First-principles data

formula, symmetry, case, method, remark, result, observed
Sc5SiS5, C2/m, "Y-on-Sc substitution (Y_Sc) (site 1 of 3), substituted fraction x = 1/20", DFT (PBEsol), -, electronic DOS in a window of about ±0.4 eV centered on the Fermi energy 0.215 states/eV per atom, -
SrMgZn2Ge2, P-3m1, "neutral Ge vacancy (V_Ge), 24-site supercell, all Δμ = 0 relative to the elemental phases", r2SCAN meta-GGA, -, defect formation energy 1.8 eV, -
Cs2BaI4, C2/m, "(100) face, thickness t = 13.4 Å", r2SCAN meta-GGA, -, surface energy σ 0.1 J/m², -
Y2CuGa, P4/mmm, "Hg-on-Ga substitution (Hg_Ga), substituted fraction x = 1/8", r2SCAN meta-GGA, -, lattice parameter a 3.499 Å; unit cell dimension c 7.203 Å; mean dopant-site bond length (CN = 14) 3.305 Å; lattice volume change on a per-atom basis 0.862 %, -
La3SnO, R-3m, -, DFT (PBEsol), -, electronic DOS in a window of about ±0.4 eV centered on the Fermi energy 0.898 states/eV per atom, -
Ba2ZnSn, P21/m, "(010) surface, 12.0 Å film", r2SCAN+SOC, doubtful: it includes the strain energy of another functional's geometry, surface energy σ 0.6 J/m², -
BaPd5, P6/mmm, "K-on-Ba substitution (K_Ba), substituted fraction x = 1/6", optB88-vdW, doubtful: it includes the strain energy of another functional's geometry, ΔE_sub 2.2 eV, -
TiNiAl2, Cmcm, "(001) face, thickness t = 6.2 Å", DFT (PBEsol), -, surface energy σ 2.4 J/m², -
LiCd2GaS4, I-42m, "neutral Li vacancy (V_Li), simulation box of 32 atoms", r2SCAN meta-GGA, -, net spin magnetisation per cell 0.999 Bohr magnetons; largest local spin magnetic moment μ_spin 0.128 Bohr magnetons, -
ordered PbS0.375Se0.5Te0.125, P4/mmm, "Br-on-Se substitution (Br_Se) (site 2 of 2), substituted fraction x = 1/8", HSE06 hybrid DFT, -, calculated widest gap in the density of states around E_F 0.475 eV; calculated energy separation between the highest filled and lowest empty states 0.000 eV, -
MgZnO2, I41/amd, "(001) surface, 10.6 Å film", DFT (PBEsol), -, calculated minimum direct band gap 2.808 eV, "MgZnO2 (alloy, P63mc): band gap 4.5 eV (film)"
Sc2CuGa3, P3m1, "(11-20) face, thickness t = 4.2 Å", HSE06 hybrid DFT, -, work function φ 4.2 eV, -